Within GGA-PBE, a sheet of WMoO6 (+1.5% biaxial strain in its plane) is found to have a calculated energy band gap of 1.61 eV. PdRbCsIBr5 (Imm2) (+3% shear deformation between [010] and [100]) was studied in PET-OMat-S (machine-learned potential), where its total energy per atom referenced to zero strain equals 0.458 meV atom⁻¹ and its shear stress τ equals 0.133 GPa. Fe2CoPd (P4/mmm) (-1.5% biaxial strain in the (001) plane) was studied in GGA-PBEsol, where its magnetic moment equals 1.91 μB per atom. Within MACE-MPA-0 (machine-learned potential), AuPd6Fe (P4/mmm) is found to have a shear modulus (VRH average) of 56.39 GPa, a Hill Young's modulus EH of 151.0 GPa, a C11 of 198.0 GPa, a C12 of 140.8 GPa, a C13 of 133.4 GPa and a C33 of 197.5 GPa. rhombohedral rubidium germanium iodide (R3m) was studied in HSE06@PBE, where its calculated energy band gap equals 1.24 eV. anatase hafnium oxide was studied in WC (remark: doubtful: it includes the strain energy of another functional's geometry), where its total energy relative to the CaF₂-type structure equals -26.93 meV atom⁻¹. Within GGA-PBEsol, ScYLa2Be4O10 (P1) (uniaxial strain ε = -1% along [001]) is found to have a total energy per atom referenced to zero strain of 0.560 meV atom⁻¹ and a uniaxial stress (+ tensile, − compressive) of -1.419 GPa. Within LDA, Hg5S3Se2 (R3m) is found to have an atomic volume of 26.2 Å³/atom. Within GGA-PBE, S phase (Al2CuMg) is found to have an atomic volume of 16.7 Å³/atom. Experimentally, it has a volume of 16.55 Å³/atom (diffraction). Within LDA, PbCdCs2I6 (Fm-3m) is found to have an electron effective mass of 0.19 mₑ. Al3B5N8 (Pmm2) (2 GPa) was studied in rev-vdW-DF2, where its d_max from B to its first coordination shell equals 1.633 Å and its volume change equals -5.015 %. An atomically thin sheet of MoSSe (biaxial strain ε∥ = -2%) was studied in PBE0@PBE, where its calculated minimum direct energy gap equals 3.179 eV. Within HSE06@PBE, In2GaP3 (Imm2) (+1.5% uniaxial strain along [100]) is found to have a calculated minimum direct energy gap of 1.754 eV. AlB2N2P (Cm) was studied in PBE+D3, where its calculated minimum direct energy gap equals 1.229 eV. hcp zinc (P6_3/mmc) was studied in rev-vdW-DF2, where its density of electronic states g(E) within roughly 0.2 eV on either side of the Fermi level equals 0.195 states/eV per atom, its ⟨vF⟩ equals 14.05 10⁵ m/s, its orientationally averaged unscreened plasma frequency equals 9.133 eV, its intraband plasma energy for polarisation parallel to the basal plane equals 8.561 eV, its c-axis Drude plasma frequency equals 10.18 eV and its product of resistivity and electron mean free path, averaged over directions equals 9.263 10⁻¹⁶ Ω m². In experiments on it, the plasma energy is 10.01 eV and the plasma energy is 10 eV. Sc3InN4 (C2/c) was studied in SevenNet-0 (machine-learned potential), where its energy measured from that of the C2/m ordering with an unlike-pair fraction of 42% equals 0.816 meV atom⁻¹. InY5N6 (C2/m) was studied in PET-OMat-S (machine-learned potential) (remark: without LO-TO splitting), where its ω_max(Γ) equals 545 1/cm. Al5Cu (Pmmn) (1.5 GPa) was studied in LDA, where its density of electronic states g(E) within roughly 0.4 eV on either side of the Fermi level equals 0.387 states/eV per atom. Within LDA, NiAs-type palladium antimonide (with the lattice vectors of TiSb) is found to have a calculated energy band gap of 0.00 eV. Experimentally, unstrained PdSb (B8_1, P63/mmc) has a band gap of 0 eV (a metal, no gap). FeCoSc2O6 (R3) was studied in PET-OMat-S (machine-learned potential), where its lowest optical phonon frequency at Γ (imaginary shown as negative) equals 195.4 1/cm. FeCo2Si6 (P-3m1) (-1% uniaxial strain along [0001]) was studied in GGA-PBEsol, where its atomic volume equals 12.5 Å³/atom. TiAl2SrO6 (P4/mmm) was studied in GGA-PBEsol, where its electron effective mass equals 0.88 mₑ. AgNa2I3 (P-3m1) was studied in GGA-PBEsol, where its electron effective mass equals 0.23 mₑ. Within GGA-PBEsol, ScLaBr4Cl2 (Pm) (under uniaxial strain of +1.5% in the [001] direction, other dimensions fixed) (remark: doubtful: it relaxed to a cell whose proportions differ from the given one's by over 8%) is found to have a hole effective mass (harmonic mean over directions) of 1.741 mₑ, a total energy per atom referenced to zero strain of 0.212 meV atom⁻¹ and a uniaxial stress (+ tensile, − compressive) of 0.146 GPa. Within PW91, LiPd2Sn (Fm-3m) is found to have a density of electronic states g(E) within roughly 0.2 eV on either side of the Fermi level of 0.403 states/eV per atom and a ⟨vF⟩ of 8.677 10⁵ m/s. Within HSE06, Cr2GaCuSe6 (R3) is found to have a maximum atom-resolved spin moment of 3.086 μ_B. W3GeSi5 (Cm) (under biaxial strain of +3.6% in the (001) plane) was studied in revTPSS, where its density of electronic states g(E) within roughly 0.2 eV on either side of the Fermi level equals 0.177 states/eV per atom. NiMgNa2F7 (Imma) was studied in PBE+U, where its E_f equals -2.88 eV atom⁻¹. PbAu2Ca2 (P4/mbm) (uniaxial strain ε = +1% along [110]) was studied in GGA-PBEsol, where its density of electronic states g(E) within roughly 0.2 eV on either side of the Fermi level equals 0.409 states/eV per atom. Within GGA-PBEsol, Ni4FeLa (P-6m2) (under biaxial strain of +2.4% in the (11-20) plane) is found to have a density of electronic states g(E) within roughly 0.2 eV on either side of the Fermi level of 1.039 states/eV per atom, a spin polarization around the Fermi energy of -60.26 %, a maximum atom-resolved spin moment of 2.549 μ_B, a total energy per atom referenced to zero strain of 11.71 meV atom⁻¹ and a mean in-plane stress σ∥ (positive = tensile) of 5.538 GPa. Experiment gives unstrained Ni4FeLa (alloy, P6/mmm) an ordered moment of 2.11 μB (for Fe, 20 K, neutron powder diffraction). KNa2SbI6 (P4/m) was studied in GGA-PBE (remark: doubtful: the gap is so narrow that the bands may be inverted), where its hole effective mass (harmonic mean over directions) equals 0.849 mₑ. Within LDA, ReMoSe4 (P-6m2) (with the lattice vectors of MoReS4) is found to have a density of electronic states g(E) within roughly 0.2 eV on either side of the Fermi level of 0.439 states/eV per atom.